First-principles data

Crystal & Symmetry & Functional & Result & experimental value \\
\hline
Li2CdGeS4 & Pmn21 & r2SCAN+D4 & lattice parameter a 7.749 Å; cell length b 6.809 Å; c 6.373 Å & a = 7.737, b = 6.85, c = 6.369 Å (single crystal, 295 K, single-crystal X-ray diffraction, on the paper's own axes) \\
L21 GeRu$_2$V & - & r2SCAN & lattice parameter a 5.994 Å & - \\
NaO$_4$V$_2$ & C2/c, #15 & optB86b-vdW & lattice parameter a 11.926 Å; cell length b 5.598 Å; c 4.879 Å; crystallographic angle β 106.06 degrees & - \\
As$_2$LiSn$_2$ & R$\bar{3}$m, #166 & B3LYP & lattice parameter a 4.058 Å; c 27.098 Å & - \\
zircon-type DyO$_4$V & - & vdW-DF-cx & lattice parameter a 7.121 Å; c 6.257 Å & a = 7.143, c = 6.313 Å (diffraction) \\
ZnSeO3 & Pbca & HSEsol & lattice parameter a 6.155 Å; cell length b 11.877 Å; c 7.250 Å & a = 6.225, b = 11.976, c = 7.188 Å (diffraction, on the paper's own axes) \\
zinc-blende AgI & - & LDA & lattice parameter a 6.351 Å & a = 6.47 Å (cF8) \\
smithsonite (CO$_3$Zn) & R$\bar{3}$c, #167 & vdW-DF3-opt2 & lattice parameter a 4.679 Å; c 14.913 Å & a = 4.646, c = 15.002 Å (single crystal, single-crystal X-ray diffraction) \\
sulvanite Cu$_3$S$_4$V & - & r2SCAN+rVV10 & lattice parameter a 5.337 Å & a = 5.38 Å (H2_4, diffraction) \\
Ag$_2$Sc & I4/mmm, #139 & r2SCAN0 & lattice parameter a 3.525 Å; c 8.942 Å & a = 3.519, c = 8.992 Å (MoSi2 type) \\
cubic Br$_6$Rb$_2$Te & - & BLYP & lattice parameter a 11.464 Å & a = 10.713 Å (X-ray diffraction) \\
CrB-type SiY & - & MS2 & lattice parameter a 4.283 Å; cell length b 10.510 Å; c 3.815 Å & a = 4.25, c = 3.83 Å (on the paper's own axes) \\
cubic Laves phase Co$_2$Nb & - & LAK & lattice parameter a 6.968 Å & a = 6.784 Å (X-ray powder diffraction) \\
rhombohedral Br$_3$Cr & - & r2SCAN+D4 & lattice parameter a 6.345 Å; c 18.526 Å & a = 6.302, c = 18.332 Å (rhombohedral BiI3 type, 300 K, hexagonal setting, powder diffraction) \\
PbFeO(BO3) & Pnma & PBEsol & lattice parameter a 6.611 Å; cell length b 5.892 Å; c 8.698 Å & a = 7.009, b = 5.941, c = 8.334 Å (293 K, diffraction, on the paper's own axes) \\
full-Heusler Ni$_2$SnV & - & BEEF-vdW & lattice parameter a 6.091 Å & a = 6.04 Å (L2_1) \\
LiGaS2 & Pna21 & MS2 & lattice parameter a 6.526 Å; cell length b 7.838 Å; c 6.235 Å & a = 6.516, b = 7.864, c = 6.221 Å (powder X-ray diffraction, on the paper's own axes) \\
rock-salt EuTe & Fm-3m & RPBE & lattice parameter a 6.658 Å & a = 6.57 Å (rock-salt) \\
half-Heusler NiSnTi & F$\bar{4}$3m, #216 & PBEsol & lattice parameter a 5.870 Å & a = 5.941 Å (quoted from Jeitschko) \\
EuGe2-type Ge$_2$Sr & - & optB88-vdW & lattice parameter a 4.162 Å; c 5.133 Å & a = 4.104, c = 5.165 Å (diffraction) \\
Cl$_4$Ti & P2$_1$/c, #14 & r2SCAN+rVV10 & lattice parameter a 9.558 Å; cell length b 6.406 Å; c 9.577 Å; crystallographic angle β 102.05 degrees & - \\
cubic perovskite BaF$_3$Li & - & r2SCAN+rVV10 & lattice parameter a 3.960 Å & a = 3.996 Å (inverse cubic perovskite, X-ray powder diffraction) \\
hambergite (BBe$_2$HO$_4$) & - & PBEsol & lattice parameter a 4.427 Å; cell length b 9.804 Å; c 12.078 Å & a = 4.436, b = 9.654, c = 12.347 Å (diffraction, on the paper's own axes) \\
InPd$_2$Ti & Fm$\bar{3}$m, #225 & vdW-DF-cx & lattice parameter a 6.370 Å & a = 6.365 Å \\